Calculated properties

Task: estimate the DFT-PBEsol result for Ge3Si3N8 (space group R3) (+1.5% shear strain between [0001] and [11-20]).
Answer: mean electron effective mass 0.36 electron masses

Q: What does MACE-MPA-0 (machine-learned potential) give for Al2BiLaO6 (space group No. 121)?
A: The volume is 11 Å³ per atom.

Task: estimate the DFT-PBEsol result for Ni5Ge3 (space group No. 15) (P = 5 GPa).
Answer: lattice constant a 10.60 Å, lattice constant b 6.602 Å, lattice constant c 6.225 Å, density 9.081 g/cm³, mean distance to the nearest neighbour 2.344 Å and shortest distance from Ge to its first shell of neighbours 2.316 Å

Q: What does revTPSS give for Nb2Ta2CN3 (space group No. 123) (remark: doubtful: it includes the strain energy of another functional's geometry)?
A: The formation energy is -0.9 eV per atom.

Q: What does DFT-PBE give for GaAl6BN8 (space group P-42m)?
A: The volume is 10 Å³ per atom.

Q: What does GFN1-xTB (tight binding) give for Pt2ZrSe6 (space group No. 164) (-1.2% biaxial strain parallel to (0001)) (remark: doubtful: it relaxed to a cell whose proportions differ from the given one's by over 8%)?
A: The theoretical band gap is 0.0 eV.

Q: What does HSE06@PBE give for ZrO2 (space group P42/nmc)?
A: The theoretical band gap is 6.1 eV.
In experiments on it, the band gap is 5.8 eV (tetragonal).

Q: What does PW91 give for CuAu-ordered Ga2SbAs (under biaxial strain of +2.25% in the (100) plane, other dimensions fixed)?
A: The energy relative to the unstrained cell is 10.50 meV/atom and the mean in-plane stress, positive in tension is 2.563 GPa.

Task: estimate the PET-OMAD-S (machine-learned potential) result for AgO (space group P42/mmc) (-0.8% biaxial strain in the (001) plane).
Answer: volume 14 Å³ per atom
Experiment gives unstrained AgO (C2/c) a volume of 13.31 Å³/atom (diffraction).

Task: estimate the DFT-r2SCAN result for NbScCa2O6 (space group No. 123).
Answer: volume 13 Å³ per atom

Task: estimate the HSE06@PBE result for SnSi9 (space group I-4) (on the lattice of GeSi9).
Answer: theoretical band gap 1.1 eV

Task: estimate the PBE0 result for CuAuLi4Sb2 (space group No. 160) (+3% biaxial strain parallel to (0001)).
Answer: theoretical band gap 0.9 eV

Q: What does DFT-PBEsol give for WTiTe8 (space group No. 89) (-1.2% biaxial strain parallel to (001))?
A: The energy relative to the unstrained cell is 3.171 meV/atom and the mean in-plane stress, positive in tension is -1.503 GPa.

Task: estimate the DFT-PBEsol result for GeSi7 (space group No. 38) (P = 4.5 GPa).
Answer: longest distance from Si to its first shell of neighbours 2.353 Å and change in volume -4.397 %

Task: estimate the DFT-PBE result for aluminum phosphide (space group No. 187).
Answer: volume 17 Å³ per atom

Task: estimate the DFT-PBEsol result for Al3InN4 (space group No. 8) (uniaxial strain ε = -0.5% along [001]).
Answer: mean electron effective mass 0.24 electron masses

Task: estimate the EAM (force field) result for PdCo2Fe (space group No. 47).
Answer: lowest optical phonon at the zone centre (negative if imaginary) 104.7 cm⁻¹

Task: estimate the GFN1-xTB (tight binding) result for W2SSe3 (space group P2/m) (+2% biaxial strain in the (001) plane, other dimensions held).
Answer: energy relative to the unstrained cell 9.415 meV/atom and mean in-plane stress, positive in tension 3.953 GPa

Q: What does LDA+U give for a freestanding sheet of ferric chloride?
A: The largest spin moment on one atom is 4.055 μB.

Q: What does SevenNet-0 (machine-learned potential) give for LaLiGeP2 (space group No. 47)?
A: The formation energy is -0.7 eV per atom.

Q: What does PET-OMAD-S (machine-learned potential) give for ZnMgO2 (space group No. 65) (+0.8% biaxial strain parallel to (001))?
A: The lowest optical phonon at the zone centre (negative if imaginary) is 69.36 cm⁻¹.

Q: What does DFT-PBEsol give for C40 tantalum digermanide (uniaxial strain ε = +0.5% along [0001])?
A: The volume is 16 Å³ per atom.
When unstrained TaGe2 (P6222) is measured, the volume is 15.79 Å³/atom (diffraction).

Q: What does DFT-PBE give for TaBiPb2O6 (space group No. 123)?
A: The volume is 16 Å³ per atom.

Task: estimate the DFT-PBE result for NbFe3Li3O8 (space group No. 166) (uniaxial strain ε = -0.75% along [0001]) (remark: doubtful).
Answer: density of states within about 0.4 eV of the Fermi level 0.329 states/eV per atom and spin polarisation near the Fermi level -76.42 %

Task: estimate the DFT-r2SCAN result for WC-type NbN (space group P-6m2).
Answer: formation energy -1.3 eV per atom
In the lab, NbN (hexagonal) shows a formation enthalpy of -56.8 kcal/mol.

Q: What does DFT-PBE give for Ga5In3P8 (space group No. 156)?
A: The mean electron effective mass is 0.13 electron masses.

Task: estimate the rev-vdW-DF2 result for GeSc2SeTe3 (space group No. 160).
Answer: formation energy -1.0 eV per atom

Task: estimate the DFT-PBEsol result for a sheet of WMoTe4.
Answer: lattice constant a 3.486 Å, lattice constant b 6.040 Å, mean distance to the nearest neighbour 2.702 Å, height between the outermost atoms 3.612 Å, shortest distance from W to its first shell of neighbours 2.705 Å and longest distance from W to its first shell of neighbours 2.708 Å

Q: What does DFT-PBEsol give for Heusler Co2NiGe (space group No. 225)?
A: The largest spin moment on one atom is 0.940 μB.

Task: estimate the DFT-PBEsol result for BaPbS2 (space group R-3m) (-3% uniaxial strain along [11-20]) (remark: doubtful).
Answer: hole mass (harmonic mean over directions) 0.346 m_e

Q: What does rVV10 give for Sn2S2SeTe (space group P3m1)?
A: The lowest optical phonon at the zone centre (negative if imaginary) is -174.0 cm⁻¹.

Q: What does DFT-PBE give for CdZn2S3 (space group P3m1) (-1.2% uniaxial strain along [1-100])?
A: The mean electron effective mass is 0.15 electron masses.